- tetragonal ZrRuPdGa (space group I-4m2): DFT (PBEsol) bulk resistivity at room temperature 16.5 uOhm cm
- monoclinic AsP5 (space group Cm): r2SCAN+D3(BJ) electron band mass 0.29 m_e
- fluorite CeO2, -2.4% biaxial strain in the (001) plane, other dimensions held: HSEsol calculated direct gap E_g,dir 3.918 eV [experiment: unstrained CeO2 (cubic fluorite, Fm-3m): smallest direct gap 3.27 eV (powder, UV-vis absorption)]
- Ba2CdB2O6 (space group C2/m): HSE06 hybrid DFT calculated direct gap E_g,dir 4.992 eV
- tetragonal IrAgCu2 (space group P4/mmm): DFT-LDA lowest optical phonon frequency at Γ (imaginary shown as negative) 103.3 cm-1
- rhombohedral Mg7S3SeTe3 (space group R3m): SG4 calculated direct gap E_g,dir 1.283 eV
- monoclinic ZrPd4Pt4 (space group Cm): HSE03 average DOS within approximately ±0.4 eV of the Fermi level 0.699 states/eV per atom
- orthorhombic ScNiCu (space group Imma): PET-OMat-S (machine-learned potential) volume 14.3 A^3/atom